{"formula": "sodium thioantimonate", "sg": "I4̄3m, #217", "xc": "PBEsol", "volume [Å³/atom]": 22.5, "experiment": "Na3SbS4 (P-421c): volume = 23.39 Å³/atom (diffraction)"}
{"formula": "Ni₂PtMn₃Sb₃", "sg": "P3m1, #156", "xc": "PBEsol", "volume [Å³/atom]": 17.4}
{"formula": "alpha-silicon nitride", "case": "P = 6 GPa", "xc": "PET-MAD-S 1.6 (machine-learned potential)", "volume [Å³/atom]": 10.2, "experiment": "Si3N4 (P31c) at ambient pressure: volume = 10.49 Å³/atom (diffraction)"}
{"formula": "PtTiSi", "sg": "F4̄3m, #216", "case": "biaxial ε_∥ = -1.6%, (001) plane", "xc": "PW91", "volume [Å³/atom]": 16.9}
{"formula": "SnC", "sg": "P63mc", "case": "-3% uniaxial strain along [1-100]", "xc": "PBEsol", "volume [Å³/atom]": 15.6}
{"formula": "Sn₂ZrPb₃O₉", "sg": "P4/mmm, #123", "xc": "r2SCAN", "volume [Å³/atom]": 13.9}
{"formula": "NaLaW2O8", "sg": "I-4", "xc": "PET-MAD-S 1.6 (machine-learned potential)", "volume [Å³/atom]": 13.8}
{"formula": "In₃Lu", "sg": "Pm3̄m, #221", "xc": "MACE-MPA-0 (machine-learned potential)", "volume [Å³/atom]": 24.3, "experiment": "volume = 23.59 Å³/atom (diffraction)"}